Simulation summary

## Ba2YO3F in P4/nmm, (100) face, 4.3 Å film
HSE12s results
theoretical smallest direct gap: 3.894 eV

## Sn4Ge4Se5Te3 in Pm, 2D slab, 2 layers
rev-vdW-DF2 results
remark: doubtful: the cells may differ in a second way, such as a distortion that only some of them made, so their differences needn't come from the stated change
theoretical smallest direct gap: 0.413 eV

## calcium platinum hydride CaPtH4 in Immm, (100) face, 5.8 Å film
HISS+SOC results
theoretical smallest direct gap: 2.553 eV

## copper indium sulfide CuInS2 in Pnma
r²SCAN results
theoretical smallest direct gap: 0.680 eV
expt.: CuInS2 (tetragonal, I-42d): band gap = 1.5 eV (direct)

## YNbO4 in P2/c, (010) surface, 10.8 Å film
EV93 results
theoretical smallest direct gap: 3.479 eV
expt.: bulk YNbO4 (monoclinic fergusonite, C2/c): band gap = 4.55 eV (powder, UV-vis diffuse reflectance)

## gallium aluminum nitride Ga2Al3N5 in I4/mmm, (001) face, 10.3 Å film
HSE results
theoretical smallest direct gap: 4.078 eV
expt.: Ga2Al3N5 (alloy, P63mc): band gap = 5.0 eV (film, 10 K, band-edge photoluminescence peak)

## Sn2SSe3 in Cm, 2D slab, 2 layers
LDA results
theoretical smallest direct gap: 0.794 eV

## InSb2Se in P-1, (010) face, 7.0 Å film
r²SCAN results
theoretical smallest direct gap: 1.222 eV

## lithium calcium bromide Li2CaBr4 in C2/m, (110) face, 16.2 Å film
HSE results
theoretical smallest direct gap: 5.644 eV

## AuAsO3 in C2/m, (100) face, 7.3 Å film
HISS+SOC results
theoretical smallest direct gap: 1.613 eV

## Cd2ZnSeTe2 in Cmc2_1, (010) face, 7.6 Å film
sX-LDA results
theoretical smallest direct gap: 2.001 eV

## AsSeCl in P21/m
evGW0@r2SCAN results
theoretical smallest direct gap: 1.755 eV

## Ga2AlNP2 in I-4m2, (100) face, 3.6 Å film
r²SCAN results
theoretical smallest direct gap: 1.557 eV

## In4P3Sb in R3m, (11-20) face, 4.3 Å film
HSE results
theoretical smallest direct gap: 2.432 eV

## In2Ga2P3As in Cm, (010) surface, 6.0 Å film
HSE results
theoretical smallest direct gap: 1.761 eV

## gold tin antimonide AuSnSb2 in I-42d, (110) face, 9.0 Å film
HISS results
theoretical smallest direct gap: 0.194 eV